{"formula": "corundum-type Mg4Ta2O9", "sg": "P-3c1", "case": "on the r2SCAN structure", "xc": "HISS", "theoretical band gap [eV]": 6.85}
{"formula": "ErFeO3 (erbium ferrite)", "sg": "No. 62", "xc": "r2SCAN+rVV10", "cell length a [Å]": 5.565, "cell parameter along the b axis [Å]": 7.525, "unit cell dimension c [Å]": 5.194, "experiment": "a = 5.582, b = 7.591, c = 5.263 Å (diffraction, on the paper's own axes)"}
{"formula": "chalcopyrite manganese germanium phosphide", "xc": "vdW-DF3-opt2", "formation enthalpy [eV/atom]": -0.06}
{"formula": "NaCl-type lithium hydride", "xc": "BEEF-vdW", "isotropic modulus of rigidity [GPa]": 41.6, "E_iso [GPa]": 90.3, "aggregate Poisson's ratio": 0.0866, "single-crystal elastic constant C11 [GPa]": 77.6, "single-crystal elastic constant C12 [GPa]": 15.8, "single-crystal elastic constant C13 [GPa]": 15.8, "experiment": "shear modulus 35.9 GPa (polycrystal, 298 K, 6Li isotope, ultrasound), Young's modulus 76 GPa (polycrystal, 298 K, 7Li isotope, ultrasound), Poisson's ratio 0.086 (polycrystal, 298 K, 6Li isotope, ultrasound), C11 66.8 GPa (single crystal, 298 K, 7Li isotope, adiabatic), C12 14.76 GPa (single crystal, 298 K, natural Li isotopes, adiabatic)"}
{"formula": "gamma-TiAl", "sg": "P4/mmm", "xc": "revTPSS", "Ti spin moment [μ_B]": 0.00}
{"formula": "Ba3Ho2P4S16", "sg": "No. 60", "xc": "PBE", "formation enthalpy [eV/atom]": -1.19}
{"formula": "PdSe (palladium monoselenide)", "sg": "No. 135", "xc": "LDA", "cell length a [Å]": 11.474, "unit cell dimension c [Å]": 6.934, "experiment": "a = 11.565, c = 6.998 Å (153 K, diffraction)"}
{"formula": "CuAs2O4 (copper(II) metaarsenite)", "sg": "No. 135", "xc": "LDA", "Cu spin moment [μ_B]": 0.59}
{"formula": "alpha-iron tetraphosphide", "xc": "RPBE", "mean atomic volume [Å^3/atom]": 14.8, "experiment": "FeP4 (C2221): volume 14.13 Å³/atom (diffraction)"}
{"formula": "δ-yttrium(II) hydride", "sg": "No. 225", "xc": "r2SCAN+D4", "formation enthalpy [eV/atom]": -0.85, "experiment": "formation enthalpy -54 kcal/mol (298.15 K)"}
{"formula": "D022 TiAl3", "sg": "I4/mmm", "case": "on the r2SCAN structure", "xc": "RPA", "cohesive energy [eV/atom]": 3.97}
{"formula": "chalcopyrite AgAlS2", "sg": "I-42d", "xc": "PBE0", "theoretical band gap [eV]": 3.84, "experiment": "band gap 3.13 eV (single crystal, room-temperature gap)"}
{"formula": "BaFeF4", "sg": "No. 36", "case": "using the r²SCAN-D3 relaxed structure", "xc": "HSE06", "remark": "on the structure from r²SCAN+D3", "high-frequency dielectric constant": 2.39}
{"formula": "Ag2Nb(S2)(P2S6)", "sg": "No. 62", "xc": "HSE06+D3", "mean atomic volume [Å^3/atom]": 20.1, "experiment": "volume 20.92 Å³/atom (diffraction)"}
{"formula": "CaC2-type barium dioxide", "xc": "B3LYP", "theoretical band gap [eV]": 4.27}
{"formula": "CsCl-type caesium bromide", "sg": "No. 221", "xc": "vdW-DF3-opt2", "formation enthalpy [eV/atom]": -1.86, "experiment": "formation enthalpy -405.8 kJ/mol (298.15 K, evaluated thermochemical data)"}
{"formula": "orthorhombic elemental iodine", "case": "geometry: r2SCAN-rVV10", "xc": "r2SCAN+rVV10 with independent particles and HSE06's gap", "high-frequency dielectric constant": 9.85}
{"formula": "Sr5Nb4O15", "sg": "No. 165", "xc": "r2SCANh", "static k value": 62.4, "experiment": "static permittivity 40 (polycrystal, 93% dense, microwave resonator)"}
{"formula": "cobalt triantimonide skutterudite", "xc": "revPBE+D3", "single-crystal elastic constant C33 [GPa]": 210, "single-crystal elastic constant C44 [GPa]": 53.7, "single-crystal elastic constant C66 [GPa]": 53.7}
{"formula": "1T-iron diiodide", "xc": "RPBE", "Fe spin moment [μ_B]": 3.45, "experiment": "ordered moment 3.7 μB (for Fe)"}
{"formula": "B2 TiFe", "xc": "revTPSS", "bulk modulus B_0 [GPa]": 213}
{"formula": "KTiO(AsO4)", "sg": "Pna21", "xc": "r2SCANh", "remark": "of the electrons alone, at long wavelengths", "optical index n": 1.82, "n_max − n_min": 0.0989, "experiment": "size of the birefringence 0.0863 (at 1064 nm)"}
{"formula": "rhombohedral bismuth triselenide", "xc": "r²SCAN", "cell length a [Å]": 4.165, "unit cell dimension c [Å]": 30.196, "experiment": "a = 4.143, c = 28.676 Å (tetradymite, 298 K)"}
{"formula": "Tl2Hg3Te4", "sg": "No. 15", "xc": "HSE06+D3", "cell length a [Å]": 12.397, "cell parameter along the b axis [Å]": 7.401, "unit cell dimension c [Å]": 13.398, "β angle [deg]": 117.32}
{"formula": "NiPS3 (nickel hexathiohypodiphosphate)", "sg": "No. 12", "xc": "revTPSS", "remark": "it relaxed far from the starting structure", "formation enthalpy [eV/atom]": -0.26}
{"formula": "hafnium tin carbide MAX phase", "sg": "No. 194", "xc": "revPBE", "formation enthalpy [eV/atom]": -0.72}
{"formula": "Bi12SiO20 (bismuth silicon oxide)", "sg": "No. 197", "xc": "BLYP", "bulk modulus B_0 [GPa]": 38, "experiment": "bulk modulus 63 GPa (powder, synchrotron X-ray diffraction under pressure)"}
{"formula": "kyawthuite (bismuth antimonate)", "sg": "No. 15", "xc": "MS2", "formation enthalpy [eV/atom]": -1.41}
{"formula": "α-GeSe", "sg": "Pnma", "case": "on the r2SCAN+rVV10 structure", "xc": "r²SCAN", "high-frequency dielectric constant": 12.7}
{"formula": "Ba (elemental barium)", "sg": "No. 229", "xc": "revPBE+D3", "cell length a [Å]": 4.954, "experiment": "a = 5.03 Å (bcc)"}
{"formula": "NaSi3BO8", "sg": "P-1", "xc": "revPBE, Reuss's bound, as under hydrostatic pressure", "bulk modulus B_0 [GPa]": 56, "experiment": "bulk modulus 68.7 GPa (triclinic feldspar, B ordered in T1o, high-pressure powder X-ray diffraction)"}
{"formula": "La5Ge3", "sg": "No. 193", "xc": "r²SCAN", "net magnetization [μ_B/atom]": 0.17}